DFT results

[PBE+D3] ordered Ga0.25Al0.75N (space group P-43m): electron effective mass = 0.43 m₀
[DFT-LDA] InAlPAs (space group R3m): theoretical band gap = 0.80 eV
[GGA-PBE] TaNbIn2Se4 (space group P-6m2), at 4.5 GPa: D(E) averaged from about 0.4 eV below to about 0.4 eV above E_F = 0.332 states/eV per atom
[PBEsol+D3(BJ)] InSbSTe2 (space group R3m): volume per atom = 26.2 Å³/atom
[CHGNet 0.3.0 (machine-learned potential)] wurtzite AlSb (space group P63mc): volume per atom = 30.0 Å³/atom; vs observed: AlSb (F-43m): volume 28.86 Å³/atom (diffraction)
[rigid-ion Morse (force field)] Ti3GeO8 (space group Cm), (100) in-plane biaxial strain of +1.5%: strain energy E_s = 4.888 meV per atom, mean in-plane stress σ_∥ (positive = tensile) = 4.634 GPa
[GGA-PBE] tetragonal Fe2As (space group P4/nmm): magnetic moment per atom = 1.10 μ_B/atom
[GGA-PBE] L12 Pt3Ni (remark: not the ground state): frequency of the lowest Γ-point optical mode (negative values denote imaginary frequencies) = 115.2 1/cm
[RPBE] face-centered cubic gold: elastic tensor component C44 = 22.18 GPa, VRH Poisson's ratio = 0.437, longitudinal sound velocity v_l (polycrystalline) = 2.835 km/s, speed of sound (shear waves, polycrystal) = 0.947 km/s, Θ_D (elastic) = 121.3 K; vs observed: C44 42 GPa (fcc), Poisson's ratio 0.42, longitudinal speed of sound 3.25 km/s (polycrystal), transverse speed of sound 1.2 km/s (polycrystal, 295 K), Debye temperature 165 K (low-temperature value)
[DFT-LDA] rock-salt AlP (space group Fm-3m): D(E) averaged from about 0.2 eV below to about 0.2 eV above E_F = 0.329 states/eV per atom, mean carrier speed at the Fermi energy = 6.662 10⁵ m/s
[PBEsol+SOC] TaTi2Al6 (space group C222): theoretical band gap = 0.00 eV
[GGA-PBE] Ir2CoAl3 (space group C2/m), uniaxial [010] strain of +1.2%: max. atomic spin moment m_s = 0.107 Bohr magnetons
[GGA-PBEsol] Pb2Cd2SnSe5 (space group R3m) (remark: doubtful: the gap is so narrow that the bands may be inverted): electron effective mass = 0.16 m₀
[r²SCAN] TaWTe4, two-dimensional crystal: work function = 5.00 eV
[GGA-PBEsol] Hf2ZrSiO8 (space group Pmm2): E_form = -3.12 eV per atom
[optB88-vdW] Li2W2O7 (space group P-1), +1% biaxial strain in the (001) plane: electron effective mass = 3.68 m₀
[MACE-MPA-0 (machine-learned potential)] ScPb2NbO6 (space group Pmm2) (remark: without LO-TO splitting): highest phonon wavenumber at q = 0 (without LO–TO splitting) = 708 1/cm
[HSE06@PBE] Mo4S7Se (space group Cm), +1.5% uniaxial strain along [010]: theoretical band gap = 1.28 eV
[GGA-PBE] body-centered cubic niobium: D(E) averaged from about 0.2 eV below to about 0.2 eV above E_F = 1.550 states/eV per atom, mean carrier speed at the Fermi energy = 5.506 10⁵ m/s
[r²SCAN] ordered ZnS0.2Se0.8 (space group R3m): electron effective mass = 0.15 m₀
[r²SCAN] YGe2 (space group P6/mmm): volume per atom = 21.6 Å³/atom
[GGA-PBEsol] cattierite (cobalt disulfide): volume per atom = 13.1 Å³/atom; vs observed: volume 14.16 Å³/atom (295 K, diffraction)
[HSE06@PBE] ordered GaAs0.5P0.5 (space group P21/m): theoretical band gap = 1.03 eV; vs observed: GaAs0.5P0.5 (alloy, F-43m): band gap 2.0 eV (300 K)
[GGA-PBEsol] Li2MgPb (space group Fm-3m), in the unit cell of Li2CdPb: D(E) averaged from about 0.2 eV below to about 0.2 eV above E_F = 0.246 states/eV per atom, mean carrier speed at the Fermi energy = 8.536 10⁵ m/s, shear modulus (VRH average) = 20.23 GPa, Hill Young's modulus E_H = 50.28 GPa, elastic tensor component C11 = 41.26 GPa, elastic tensor component C12 = 28.27 GPa
[GGA-PBE] AuAgSc2 (space group Fm-3m): frequency of the lowest Γ-point optical mode (negative values denote imaginary frequencies) = 55.97 1/cm
[GGA-PBE] Heusler LiAg2In: elastic tensor component C44 = 37.41 GPa, VRH Poisson's ratio = 0.367
[PET-OMat-S+D3(BJ) (machine-learned potential)] CuGaW2O8 (space group P2): shear modulus (VRH average) = 70.04 GPa, Hill Young's modulus E_H = 183.1 GPa, VRH Poisson's ratio = 0.307, longitudinal sound velocity v_l (polycrystalline) = 5.649 km/s, speed of sound (shear waves, polycrystal) = 2.979 km/s, Θ_D (elastic) = 445.5 K
[GFN1-xTB (tight binding)] Ag5FCl4 (space group I4/mmm), (100) in-plane biaxial strain of +2%: strain energy E_s = 3.685 meV per atom, mean in-plane stress σ_∥ (positive = tensile) = 1.322 GPa
[MACE-MPA-0 (machine-learned potential)] Hf2Ta3Nb2C7 (space group I4mm): frequency of the lowest Γ-point optical mode (negative values denote imaginary frequencies) = 70.03 1/cm
[PET-OMat-S (machine-learned potential)] Sr2H3I (space group P-3m1), uniaxial [1-100] strain of +2%, laterally clamped: strain energy E_s = 1.324 meV per atom, uniaxial tensile stress (negative in compression) = 1.245 GPa
[GGA-PBE] Li2Ca2Mg2O5 (space group P-3m1), on the lattice of Li2Sr2Mg2O5: frequency of the lowest Γ-point optical mode (negative values denote imaginary frequencies) = 97.89 1/cm, average ε_∞ = 3.530
[GGA-PBE] Zr3Mn2Ga6 (space group Pmmn): E_form = -0.46 eV per atom